1. ScNbSe2Te2 [Pmn21]: optB88-vdW E_form -0.9 eV atom⁻¹
2. Al4P3Sb [Cm]: WC (remark: doubtful: it includes the strain energy of another functional's geometry) E_form -0.4 eV atom⁻¹
3. C16 Al2Cu: rVV10 (remark: doubtful: it includes the strain energy of another functional's geometry) E_form -0.1 eV atom⁻¹ [measured: formation enthalpy = -9.75 kcal/mol (298 K)]
4. VS2 [R-3m], isolated sheet, 1-layer: r2SCAN (remark: doubtful: it includes the strain energy of another functional's geometry) E_form -1.0 eV atom⁻¹
5. tetragonal Na3PS4 [P-421c]: MACE-MPA-0 (machine-learned potential) E_form -0.9 eV atom⁻¹
6. TeSe [C2]: LDA E_form 0.0 eV atom⁻¹
7. Mg3CdZn2O6 [P3m1]: LDA E_form -2.2 eV atom⁻¹
8. PtNiSi [F-43m]: PBE E_form -0.6 eV atom⁻¹
9. Pt2Cu3 [R-3m]: PBEsol E_form 0.0 eV atom⁻¹
10. H4SnN2F2 [C2/m], sheet, 1 layer: r²SCAN+D3(BJ) E_form -1.1 eV atom⁻¹
11. FeB-type TiSi [Pnma]: LDA (remark: doubtful: it includes the strain energy of another functional's geometry) E_form -0.8 eV atom⁻¹ [measured: formation enthalpy = -143 kJ/mol (mass spectrometry)]
12. HfSiC2 [R3m]: PBEsol E_form 0.0 eV atom⁻¹
13. alpha-GeSe [Pnma]: PET-OMat-S (machine-learned potential) (remark: doubtful: it includes the strain energy of another functional's geometry) E_form -0.2 eV atom⁻¹ [measured: formation enthalpy = -50.3 kJ/mol (298.15 K)]
14. SnSi4C5 [R3m]: PW91 (remark: doubtful: it includes the strain energy of another functional's geometry) E_form 0.0 eV atom⁻¹
15. Ge2STe [Cm]: PET-OMat-S (machine-learned potential) E_form -0.1 eV atom⁻¹
16. α-NaS: LDA (remark: doubtful: it includes the strain energy of another functional's geometry) E_form -0.9 eV atom⁻¹ [measured: formation enthalpy = -48.1 kcal/mol (298 K)]
17. W2Ta2S3Se5 [P3m1]: MACE-MPA-0 (machine-learned potential) (remark: doubtful: it includes the strain energy of another functional's geometry) E_form -0.7 eV atom⁻¹
18. TiSnSe4 [P2/m], sheet, 1 layer: PBE+D3(BJ) E_form -0.6 eV atom⁻¹
19. ZrScBC2 [Cmcm]: r2SCAN E_form -0.8 eV atom⁻¹
20. Bi5SbSe3Te3 [P3m1]: rVV10 E_form -0.3 eV atom⁻¹
21. In2AlN3 [Cmc21]: PBE E_form -0.4 eV atom⁻¹
22. Pb2SSe [R-3m]: PET-OMat-S (machine-learned potential) E_form -0.6 eV atom⁻¹
23. PbSnSe2 [R-3m]: r²SCAN+rVV10+SOC (remark: doubtful: it includes the strain energy of another functional's geometry) E_form -0.5 eV atom⁻¹
24. Si5GeC4 [Cm]: PBEsol (remark: doubtful: it includes the strain energy of another functional's geometry) E_form 0.5 eV atom⁻¹